In2O3 (indium(III) oxide) [C2/m, monoclinic] was studied in r2SCAN+D3(BJ), where its mean high-frequency relative permittivity equals 4.853 and its mean long-wavelength refractive index equals 2.203. When In2O3 (Ia-3) is measured, the electronic permittivity is 3.95 and the refractive index is 2.093 (at 589.3 nm, minimum-deviation prism). ZnMoO4 (zinc molybdate) [P2_1/c, monoclinic] (biaxially strained by -0.5% in the (001) plane) was studied in DFT (r2SCAN) (remark: doubtful: the cell may not be fully relaxed), where its mean high-frequency relative permittivity equals 2.315. Within DFT (r2SCAN), CsRbLi2Mg2O4 [Cm, monoclinic] is found to have a mean high-frequency relative permittivity of 3.078 and a mean long-wavelength refractive index of 1.754. Within DFT (r2SCAN), SrIBr (strontium bromide iodide) [Pnma, orthorhombic] is found to have a mean high-frequency relative permittivity of 3.861 and a mean long-wavelength refractive index of 1.965. Within PBEsol+D3(BJ), CaMg2CdO4 [Cmmm, orthorhombic] (biaxially strained by -3% in the (001) plane) is found to have a mean high-frequency relative permittivity of 4.027 and a mean long-wavelength refractive index of 2.007. MgSbSeSI [C2/m, monoclinic] was studied in AK13, where its mean high-frequency relative permittivity equals 6.506 and its mean long-wavelength refractive index equals 2.551. YSi2TaS8 [I-4m2] was studied in DFT (PBEsol) (remark: doubtful), where its mean high-frequency relative permittivity equals 9.778 and its mean long-wavelength refractive index equals 3.127. Within AK13, LiNbO3-type zinc metastannate (+4.5% uniaxial strain parallel to [1-100]) is found to have a mean high-frequency relative permittivity of 4.131 and a mean long-wavelength refractive index of 2.033. CsRbHfBr6 [I-4, tetragonal] was studied in DFT (r2SCAN) (remark: doubtful), where its mean high-frequency relative permittivity equals 3.148 and its mean long-wavelength refractive index equals 1.774. Within r2SCAN+D3(BJ), Zn5S3SeTe [Imm2] is found to have a mean high-frequency relative permittivity of 6.162 and a mean long-wavelength refractive index of 2.482. Within EV93, YInO3 (yttrium indium oxide) [Cm, monoclinic] is found to have a mean high-frequency relative permittivity of 4.445 and a mean long-wavelength refractive index of 2.108. Ca2PtH4 [I4/mmm, tetragonal] was studied in DFT (r2SCAN) (remark: doubtful), where its mean high-frequency relative permittivity equals 15.65 and its mean long-wavelength refractive index equals 3.957. Within DFT (r2SCAN), LaYV2O8 [I-4m2, tetragonal] is found to have a mean high-frequency relative permittivity of 3.953, a mean long-wavelength refractive index of 1.988 and an extraordinary minus ordinary refractive index of 0.196. Within DFT (r2SCAN), Na2YScSe2S2 [P2/m, monoclinic] is found to have a mean high-frequency relative permittivity of 5.448 and a mean long-wavelength refractive index of 2.334. Within DFT (r2SCAN), Na3AgCl3Br [Pm-3m, cubic] is found to have a mean high-frequency relative permittivity of 2.992, a mean long-wavelength refractive index of 1.730 and an extraordinary minus ordinary refractive index of 0.000. Within DFT (PBEsol), Al4CS2O2 [Cmc2_1, orthorhombic] is found to have a mean high-frequency relative permittivity of 4.472 and a mean long-wavelength refractive index of 2.115.